Formula; Space group; System; Theory; Remark; Result; experiment
NbCdBr4; No. 12; -; PBEsol+DMFT; -; "largest local d moment surviving at long times in the paramagnet 1.995 Bohr magnetons; largest instantaneous d-shell magnetic moment 2.423 Bohr magnetons"; -
Mg2AuAg; No. 225; -; HSE06 hybrid DFT; -; "mean density of states in a window of roughly ±0.2 eV centred on EF 0.237 states/eV per atom; mean carrier speed at the Fermi energy 14.81 10⁵ m/s"; -
tetragonal PbTiO3; P4mm; +1% biaxial strain in the (110) plane; DFT-LDA; doubtful: it relaxed to a cell whose proportions differ from the given one's by over 8%; volume per atom 12.3 Å^3/atom; unstrained PbTiO3 (P4mm): volume 12.66 Å³/atom (90 K, diffraction)
Zn6SeS5; No. 157; -; r2SCAN meta-GGA; -; static relative permittivity 8.6; -
Y2AgO2; I4/mmm; -; MACE-MPA-0 (machine-learned potential); without LO-TO splitting; top zone-centre optical mode 447 1/cm; -
FrTl2NbSe3S; No. 8; -; DFT (PBEsol); doubtful; CBM effective mass 0.67 mₑ; -
Zr6AlSn; No. 123; -; HSE06 hybrid DFT; -; computed Eg 0.00 eV; -
Sc6TaNbO2; No. 225; -; MS-PBEl; -; computed Eg 0.00 eV; -
MoW3C4; Cm; -; DFT (PBEsol); -; "mean density of states in a window of roughly ±0.4 eV centred on EF 0.437 states/eV per atom; polycrystalline shear modulus in the Voigt-Reuss-Hill approximation 99.06 GPa; isotropic Young's modulus in the Voigt–Reuss–Hill (VRH) scheme 259.9 GPa; highest zone-center phonon frequency of the computed cell 682.3 1/cm; energy of mixing ΔE_mix (reference states: WC and MoC, both in space group Cmcm) -4.617 meV atom⁻¹; Voigt-Reuss-Hill Poisson ratio ν_VRH 0.312"; -
ZrSnO4; No. 119; (001)-plane biaxial strain: +0.8%; r2SCAN meta-GGA; -; volume per atom 14.2 Å^3/atom; -
CsKO; R3m; -; DFT (PBEsol); -; "polycrystalline shear modulus in the Voigt-Reuss-Hill approximation 3.94 GPa; isotropic Young's modulus in the Voigt–Reuss–Hill (VRH) scheme 9.79 GPa; elastic tensor component C11 28.34 GPa; elastic tensor component C12 7.72 GPa; elastic tensor component C13 3.00 GPa; elastic tensor component C33 3.01 GPa"; -
ZrRhAuZn; No. 119; -; DFT (PBEsol); -; incompressibility 175 GPa; -
Ti2WPd; No. 71; -; DFT (PBEsol); -; volume per atom 15.1 Å^3/atom; -
CrSi2; No. 123; -; SCAN; not the ground state; net magnetization 0.62 μB/atom; -
Fr5CuO2Se; No. 123; using the Fr5CuO2Po cell parameters; r2SCAN meta-GGA; -; lowest zone-center optical phonon frequency (negative if imaginary) 20.10 1/cm; -
BaPtTe; No. 187; -; DFT (PBEsol); doubtful; mean carrier speed at the Fermi energy 3.191 10⁵ m/s; -
LaYRu2Co2B4; No. 21; uniaxially strained by +1.5% along [100], zero transverse strain; DFT (PBEsol); -; lowest zone-center optical phonon frequency (negative if imaginary) 112.0 1/cm; -
AgAlSnS4; No. 82; -; DFT (PBEsol); -; CBM effective mass 0.24 mₑ; -
tetragonal YC2; -; (001)-plane biaxial strain: -2%; HISS; without LO-TO splitting; top zone-centre optical mode 1776 1/cm; -
CaReF6; No. 148; (11-20)-plane biaxial strain: +2%; DFT (PBEsol); -; volume per atom 18.6 Å^3/atom; -
Sn3Pt2S8Se2; No. 156; -1% [11-20] uniaxial strain; rVV10; -; lowest zone-center optical phonon frequency (negative if imaginary) 14.99 1/cm; -
LiZrRuSb; No. 216; -; DFT (PBEsol); -; "elastic tensor component C44 93.43 GPa; Voigt-Reuss-Hill Poisson ratio ν_VRH 0.284; polycrystalline longitudinal sound velocity 5.482 km/s; aggregate shear-wave velocity VS 3.011 km/s; θD^el 394.8 K"; -
HfTiO4; P21/m; -; r2SCAN meta-GGA; -; computed direct gap Eg,dir 3.297 eV; -
rock-salt GaTe; Fm-3m; +0.75% biaxial strain in the (001) plane; DFT-LDA; -; lowest zone-center optical phonon frequency (negative if imaginary) 76.06 1/cm; -